According to PBE+D3, 2H-SnS2 ((0001) plane strained biaxially by +1%) has a harmonic mean of the directional hole effective masses of 0.545 mₑ, a strain energy per atom of 2.047 meV/atom and an average in-plane stress (tensile positive) of 1.398 GPa. At the LDA level, Li2CaPbO4 in I-42m shows a harmonic mean of the directional hole effective masses of 3.211 mₑ. According to vdW-DF-C09, AlPSe4 in I-4 has a harmonic mean of the directional hole effective masses of 0.690 mₑ, a polycrystalline shear modulus in the Voigt-Reuss-Hill approximation of 16.69 GPa, an E_Hill of 42.13 GPa, an elastic constant C11 of 48.19 GPa and an elastic constant C12 of 10.01 GPa. At the PBEsol level, Sr2ZnN2 in I4/mmm (keeping the Ca2ZnN2 lattice) shows a harmonic mean of the directional hole effective masses of 0.572 mₑ. According to PBE, GaB2N2P in I-4m2 (keeping the AlB2N2P lattice) has a harmonic mean of the directional hole effective masses of 0.334 mₑ. In the lab, unstrained SiC (3C, F-43m) shows a hole mass of 0.45 m_e. At the GFN1-xTB (tight binding) level, zinc-blende SiC (-1.6% axial strain in the [110] direction) (remark: doubtful) shows a harmonic mean of the directional hole effective masses of 0.742 mₑ. At the LDA level, geikielite (MgTiO3) in R-3 (on the lattice of MgGeO3) (remark: doubtful) shows a harmonic mean of the directional hole effective masses of 2.291 mₑ. According to PBE, calcite CaCO3 in R-3c (under 10 GPa pressure) has a harmonic mean of the directional hole effective masses of 2.355 mₑ. At the GLLB-SC level, zinc-blende SiGe in F-43m (+0.5% biaxial strain in the (001) plane) shows a harmonic mean of the directional hole effective masses of 0.165 mₑ. At the PBE level, HfSiC2 in P3m1 (+2% axial strain in the [1-100] direction) shows a harmonic mean of the directional hole effective masses of 1.980 mₑ, a strain energy per atom of 3.313 meV/atom and a uniaxial stress σ (positive in tension) of 4.030 GPa. According to GLLB-SC, AlB2N3 in I-4m2 has a harmonic mean of the directional hole effective masses of 0.883 mₑ. At the LAK level, YGaN2 in P-4m2 shows a harmonic mean of the directional hole effective masses of 1.503 mₑ, a polycrystalline shear modulus in the Voigt-Reuss-Hill approximation of 38.14 GPa, an E_Hill of 104.5 GPa, an elastic constant C11 of 216.0 GPa and an elastic constant C12 of 56.97 GPa. According to r2SCAN, Al2BP3 in I-4m2 has a harmonic mean of the directional hole effective masses of 0.344 mₑ. At the PBE+D4 level, c-BP (under 8 GPa pressure) shows a harmonic mean of the directional hole effective masses of 0.284 mₑ. In experiments on unstrained AlSb (F-43m), the hole mass is 0.4 m_e (mean value). According to PBEsol, zinc-blende AlSb (+2.25% uniaxial deformation along [111], cell otherwise fixed) has a harmonic mean of the directional hole effective masses of 0.164 mₑ, a strain energy per atom of 4.756 meV/atom and a uniaxial stress σ (positive in tension) of 2.248 GPa. Experimentally, CaMg2Bi2 (P-3m1) at ambient pressure has a hole mass of 0.46 m_e (single crystal, density-of-states mass from room-temperature Seebeck and Hall data). At the PBEsol level, CaMg2Bi2 in P-3m1 (under 2 GPa pressure) shows a harmonic mean of the directional hole effective masses of 0.117 mₑ, a polycrystalline shear modulus in the Voigt-Reuss-Hill approximation of 26.19 GPa, an E_Hill of 66.10 GPa, an elastic constant C11 of 82.89 GPa and an elastic constant C12 of 33.44 GPa. According to GLLB-SC, ScCuS2 in P3m1 (-0.8% axial strain in the [0001] direction) has a harmonic mean of the directional hole effective masses of 0.611 mₑ. According to GLLB-SC, Ba3SrN2Br2 in Pm (remark: doubtful) has a harmonic mean of the directional hole effective masses of 1.862 mₑ. According to PBEsol+SOC, rutile SnO2 in P42/mnm (-1% biaxial strain in the (001) plane) has a harmonic mean of the directional hole effective masses of 1.362 mₑ. According to r2SCAN, zircon-type LuPO4 in I41/amd has a harmonic mean of the directional hole effective masses of 3.025 mₑ. According to PBEsol, BaF2 in Fm-3m (keeping the PbF2 lattice) has a harmonic mean of the directional hole effective masses of 2.822 mₑ. According to vdW-DF, ZnSiN2 in R3m ((0001) plane strained biaxially by -0.75%) has a harmonic mean of the directional hole effective masses of 0.607 mₑ, a strain energy per atom of 1.573 meV/atom and an average in-plane stress (tensile positive) of -3.080 GPa. At the WC level, AlBAs2 in P-4m2 ((001) plane strained biaxially by -1%) shows a harmonic mean of the directional hole effective masses of 0.218 mₑ. According to LDA (VWN), rock-salt MgS has a harmonic mean of the directional hole effective masses of 0.478 mₑ.